Computed values

C18H4Cl4N4S4 in P-1, at 1.5 GPa / PET-MAD-S 1.6+D3(BJ) (machine-learned potential) / atomic volume: 12.4 Å^3/atom; vs experiment: C18H4Cl4N4S4 (P-1) at ambient pressure: volume 13.47 Å³/atom (93 K, diffraction)
L12 Ni3Ge / PBEsol / atomic volume: 11.0 Å^3/atom
carbon disulfide in P4_2/mnm, at 4 GPa / PET-MAD-S 1.6+D3(BJ) (machine-learned potential) / atomic volume: 19.7 Å^3/atom
NaCaLuH6 in P-6, -0.8% biaxial strain in the (11-20) plane / BEEF-vdW / atomic volume: 11.0 Å^3/atom
In2GaAlP4 in P3m1 / GFN1-xTB (tight binding) / atomic volume: 23.9 Å^3/atom
Li4In2Al2Se3S5 in P1 / PET-OMAD-S (machine-learned potential) / atomic volume: 22.1 Å^3/atom
AuAlSe2 in R3m / r2SCAN / atomic volume: 25.8 Å^3/atom
MnIrPt6 in I4/mmm, (001)-plane biaxial strain: -1.2% / r2SCAN / atomic volume: 14.8 Å^3/atom
barium stannate in R-3, at 20 GPa / PET-OMat-S (machine-learned potential) / atomic volume: 14.1 Å^3/atom; vs experiment: BaSnO3 (Pm-3m) at ambient pressure: volume 13.87 Å³/atom (diffraction)
NaYIn2Cl6 in R3 / PET-OMat-S (machine-learned potential) / atomic volume: 31.0 Å^3/atom
Bi2SbS4 in Imma, uniaxial strain ∥ [100]: -1% / PET-OMat-S (machine-learned potential) / atomic volume: 27.1 Å^3/atom
Pt6Te5S in R32 / SevenNet-0 (machine-learned potential) / atomic volume: 21.7 Å^3/atom
Co2Pb3 in P-3m1 / EAM (force field) (remark: doubtful: it relaxed to a cell whose proportions differ from the given one's by over 8%) / atomic volume: 23.5 Å^3/atom
Mn2NiAu3 in Cmmm / PET-OMat-S (machine-learned potential) / atomic volume: 15.6 Å^3/atom
φ-AgIn2 in I4/mcm, uniaxial strain ∥ [001]: -1.5% / PBEsol / atomic volume: 21.5 Å^3/atom; vs experiment: unstrained AgIn2 (I4/mcm): volume 22.17 Å³/atom (diffraction)
KO2Cl in Cmcm / LDA / atomic volume: 15.5 Å^3/atom; vs experiment: volume 18.07 Å³/atom (293 K, diffraction)
MnAl2TiO6 in R3, (0001)-plane biaxial strain: +1% / r2SCAN (remark: not the ground state) / atomic volume: 9.6 Å^3/atom
YGaSiGe in P4/mmm / SevenNet-l3i5 (machine-learned potential) / atomic volume: 19.1 Å^3/atom
CdZn2O3 in P3m1, (10-10)-plane biaxial strain: +0.75% / MACE-MPA-0 (machine-learned potential) / atomic volume: 13.9 Å^3/atom
K2SrZn2Se3S in P-1 / r2SCAN / atomic volume: 27.6 Å^3/atom
HgInTeI in P3m1, (0001)-plane biaxial strain: -1.6% / r2SCAN+D3(BJ) / atomic volume: 36.1 Å^3/atom
FeRhPdGa in F-43m / OFR2 / atomic volume: 13.5 Å^3/atom
U3RuRh2Sn3 in P-6 / r2SCAN / atomic volume: 21.2 Å^3/atom
Rh4AuPb3 in P4/mmm / BEEF-vdW / atomic volume: 18.7 Å^3/atom
Mo3S2Te4 in P3m1, at 1.5 GPa / PET-OMAD-S+D3(BJ) (machine-learned potential) / atomic volume: 20.7 Å^3/atom
Na2Se5 in C2/m / WC / atomic volume: 25.1 Å^3/atom
CdZnSiO4 in P2/m / PBEsol / atomic volume: 10.0 Å^3/atom
K2NaBi in P63/mmc / r2SCAN / atomic volume: 39.6 Å^3/atom
SnMo3S6Te2 in P3m1 / r2SCAN+D3(BJ) / atomic volume: 20.6 Å^3/atom
AgCu5 in R32 / PET-OMat-S (machine-learned potential) / atomic volume: 12.9 Å^3/atom
silicon tetrachloride in I-43m, at 1 GPa / r2SCAN+D4 / atomic volume: 29.1 Å^3/atom
TiCoGeSi in Pmn21 / r2SCAN / atomic volume: 13.4 Å^3/atom